First-principles data

crystal & space group & case & theory & remark & result & experiment \\
\hline
rhombohedral La3Au2 & No. 167 & - & HISS & - & average DOS within approximately ±0.2 eV of the Fermi level 0.985 states/eV per atom; ΔE relative to I4/mmm 56.53 meV atom⁻¹ & - \\
PSe2 & R-3m & - & HSE12s & - & average DOS within approximately ±0.2 eV of the Fermi level 0.404 states/eV per atom & - \\
B19 TiAu & Pmma & -1.5% uniaxial strain along [010] & DFT-PBEsol & - & average DOS within approximately ±0.2 eV of the Fermi level 0.975 states/eV per atom; average Fermi velocity 3.224 10⁵ m/s; electron spin polarization in an energy window around EF 7.09 %; largest atomic spin magnetic moment 0.383 μ_B; elastic strain energy 0.902 meV atom⁻¹; uniaxial stress σ (positive in tension) -0.946 GPa & unstrained TiAu (orthorhombic Pmma): ordered moment 0.15 μB (for Ti, neutron diffraction) \\
TaMoCo3Cu & R3m & - & AM05 & doubtful: the result may owe much to the strain of another method's geometry & average DOS within approximately ±0.2 eV of the Fermi level 1.717 states/eV per atom; electron spin polarization in an energy window around EF -29.04 %; largest atomic spin magnetic moment 0.836 μ_B & - \\
orthorhombic Mg3TaSe4 & No. 65 & - & DFT (r2SCAN) & - & average DOS within approximately ±0.2 eV of the Fermi level 0.452 states/eV per atom & - \\
tetragonal Sc2Ti2BiSb & No. 107 & - & r2SCAN-L & - & average DOS within approximately ±0.2 eV of the Fermi level 1.189 states/eV per atom & - \\
rhombohedral ZrTiV3Co & No. 160 & - & DFT (r2SCAN) & - & average DOS within approximately ±0.2 eV of the Fermi level 0.698 states/eV per atom & - \\
tetragonal Mn2Co5Pt & No. 99 & - & DFT (r2SCAN) & doubtful: it relaxed to a cell whose proportions differ from the given one's by over 8% & average DOS within approximately ±0.2 eV of the Fermi level 0.751 states/eV per atom; electron spin polarization in an energy window around EF -62.80 %; largest atomic spin magnetic moment 3.746 μ_B & - \\
PdNiAu6 & I4/mmm & - & DFT (LDA) & - & average DOS within approximately ±0.2 eV of the Fermi level 0.504 states/eV per atom & - \\
cubic Cu3Ag & No. 221 & in the Pt3Ag lattice & r2SCAN+SOC & - & average DOS within approximately ±0.2 eV of the Fermi level 0.357 states/eV per atom & - \\
Li2IrBr2Cl4 & P-1 & +2% biaxial strain in the (001) plane & r2SCAN+D3(BJ) & - & average DOS within approximately ±0.2 eV of the Fermi level 0.767 states/eV per atom; elastic strain energy 3.023 meV atom⁻¹; average in-plane stress (tensile positive) 1.192 GPa & - \\
tetragonal Fe4IrPdGe2 & No. 115 & - & hybrid DFT (HSE06) & - & average DOS within approximately ±0.2 eV of the Fermi level 0.318 states/eV per atom; electron spin polarization in an energy window around EF -9.50 %; largest atomic spin magnetic moment 3.162 μ_B & - \\